First-principles data

Within PET-OMat-S (machine-learned potential), GaAlN2 (R3m) is found to have a cell volume per atom of 11.2 A^3/atom.
Within PET-OMAD-S (machine-learned potential), MoPt2-type VPt2 (-0.75% equibiaxial strain in (010)) is found to have a cell volume per atom of 14.1 A^3/atom. When unstrained VPt2 (Immm) is measured, the volume is 14.39 Å³/atom (diffraction).